compound; symmetry; case; functional; remark; work function [eV]; measured
rhombohedral titanium indium nitride (Ti2InN); R-3m, No. 166; (11-20) slab, 9.2-Å-thick slab; LDA; -; 3.49; -
tetragonal MgNb2Ir2 intermetallic; P4/mbm, No. 127; (100) slab, 7.6-Å-thick slab; PBEsol; -; 4.24; -
tetragonal Zr4NiGa intermetallic; I422, No. 97; (100) slab, 6.7-Å-thick slab; PBEsol; -; 3.34; -
monoclinic Sr2PtZn intermetallic; P21/m, No. 11; (010) slab, 8.8-Å-thick slab; BEEF-vdW; -; 2.99; -
orthorhombic Y3Sn7 intermetallic; Cmmm, No. 65; (100) slab, 4.4-Å-thick slab; r2SCAN; -; 3.88; -
perovskite IrO3Sr(100) surface; Pnma, No. 62; 8.4-Å-thick slab; LDA; doubtful: the cells may differ in a second way, such as a distortion that only some of them made, so their differences needn't come from the stated change; 4.58; IrO3Sr (orthorhombic perovskite, Pnma): work function = 5.3 eV (film, XPS secondary electron cut-off)
tetragonal IrAu2Zn5 intermetallic; I4/mmm, No. 139; (100) slab, 10.0-Å-thick slab; PBEsol; doubtful: the cells may differ in a second way, such as a distortion that only some of them made, so their differences needn't come from the stated change; 4.68; -
cubic vanadium chromium iron silicide (VCrFeSi); F-43m, No. 216; (110) slab, 6.0-Å-thick slab; rMS-RPBEl; doubtful; 4.51; -
tetragonal Ti3Co5Al2 intermetallic; P4/mmm, No. 123; (110) slab, 6.2-Å-thick slab; r2SCAN+rVV10; doubtful; 4.53; -
hexagonal B2Ta(11-20) surface; -; 4.6-Å-thick slab; LDA; doubtful; 5.47; B2Ta (P6/mmm): work function = 4.06 eV (extrapolated to 0 K from linear high-temperature dependence)
monoclinic Co2Pt2Ni3 intermetallic; C2/m, No. 12; (100) slab, 4.0-Å-thick slab; HSE06; doubtful: the cells may be in different spin or electronic states, so their differences needn't come from the stated change; 4.37; -
tetragonal Hf5Ru4In intermetallic; P4/mmm, No. 123; (110) slab, 9.0-Å-thick slab; PBEsol; -; 4.38; -
orthorhombic MgAu6Zn5 intermetallic; Immm, No. 71; (001) slab, 6.6-Å-thick slab; r2SCAN; -; 4.65; -
SSe3SnTi; -; 2D slab; r2SCAN+rVV10; doubtful; 6.03; -
Mn3Ga2Al2 intermetallic; -; (100)-cut slab, thickness ≈ 8 Å, indices referred to the ordered cell, Tl substituted for the outermost Al; r2SCAN; -; 4.21; -
tetragonal tantalum tungsten carbide (Ta2WC3); I4/mmm, No. 139; (001) slab, 6.6-Å-thick slab; HSE03; -; 3.55; -
hexagonal lanthanum carbide (LaC8); P6/mmm, No. 191; (10-11) slab, 6.3-Å-thick slab; HSE06; -; 1.78; -
orthorhombic Zr2Al3 intermetallic; Fdd2, No. 43; (100) slab, 7.2-Å-thick slab; N12; -; 3.64; -
trigonal MnSbTe; P3m1, No. 156; 2D slab, 3 layers thick; HSE06; doubtful; 5.16; -
rhombohedral CaSSeY(11-20) surface; R3m, No. 160; 4.0-Å-thick slab; LDA; -; 2.88; -
tetragonal HfNbAg intermetallic; P4/nmm, No. 129; (100) slab, 8.5-Å-thick slab; r2SCAN; -; 3.65; -
hafnium titanium iridium oxide (Hf2TiIrO8); -; (010)-cut slab, thickness ≈ 10 Å, indexed as {110} in the underlying tetragonal cell, Se substituted for the outermost O; LDA; -; 5.48; -
In2Sb2S3Te3; Pm; sheet, 2 layers; r2SCAN+rVV10; doubtful; 5.22; -
hexagonal Fe3Al intermetallic; P63/mmc, No. 194; (0001) slab, 10.3-Å-thick slab; PBEsol+SOC; -; 4.89; -